First-principles data

[DFT-r2SCAN] rhombohedral ordered Sc0.75In0.25N in #166: total magnetic moment per atom = 0.00 μ_B/atom
[DFT-r2SCAN] orthorhombic In2WO3 in #63: atomic volume = 18.0 Å3/atom
[DFT-r2SCAN] tetragonal FeNb15O11 in #123: maximum magnetic moment on an individual atom = 2.19 μB, ferromagnetic stabilization energy relative to the lowest competing magnetic order = -29 meV per magnetic atom
[r2SCAN+rVV10] monoclinic nickel thiocyanate in #12: crystal density = 2.66 g/cm3, formation energy with respect to competing phases = 312 meV per atom, cohesive energy of the solid = 5.04 eV/atom
[the RPA on formation and cohesion (on r2SCAN's orbitals)] orthorhombic palladium monogermanide: energy of formation from the elements within the RPA = -0.43 eV/atom, RPA cohesive energy = 4.15 eV/atom
[DFT-r2SCAN] orthorhombic lanthanum titanium trioxide: heat of formation = -3.52 eV/atom
[DFT-r2SCAN] monoclinic CaIr2O5 in #11: heat of formation = -1.48 eV/atom
[r2SCAN+rVV10] La3Th9Sb13Te3 in R3, (12-32) surface (remark: may be polar): surface formation energy = 1.07 J/m^2
[r2SCAN+U] trigonal IrVO3 in #162 (remark: the magnetic order is undecided): total magnetic moment per atom = 0.10 μ_B/atom
[DFT-HSE06] triclinic Na4Ni5O10 in #2: maximum magnetic moment on an individual atom = 1.69 μB, saturation magnetic polarisation J_s = 0.00 T, ferromagnetic stabilization energy relative to the lowest competing magnetic order = -3 meV per magnetic atom
[DFT-r2SCAN] cubic MgZr2O2N2 in #216: crystal density = 4.78 g/cm3, formation energy with respect to competing phases = 129 meV per atom, cohesive energy of the solid = 6.49 eV/atom
[r2SCAN+U] orthorhombic NiRuSbO6 in #65: crystal density = 6.41 g/cm3
[DFT-r2SCAN] cubic Pb2AlOsO6 in #225, (311) surface: surface formation energy = 1.03 J/m^2
[DD-RSH-CAM with spin-orbit coupling] tetragonal bismuth oxyfluoride in #84: theoretical VBM–CBM gap = 5.06 eV; vs lab value: BiOF (P4/nmm): optical gap = 3.67 eV (from a Tauc plot for an indirect gap, at an unstated temperature, by diffuse reflectance, on a powder)
[DFT-r2SCAN] CaAlGe3 in P4/nmm: total magnetic moment per atom = 0.00 μ_B/atom
[r2SCAN+U with independent particles and HSE06's gap, at 589 nm] wolframite-type iron tungstate, gap: HSE06, wavelength: 589, thickness: 500: refractive index at 589 nm (for photon energies below the direct gap) = 2.46, birefringence Δn at 589 nm for a photon energy below the direct gap = 0.202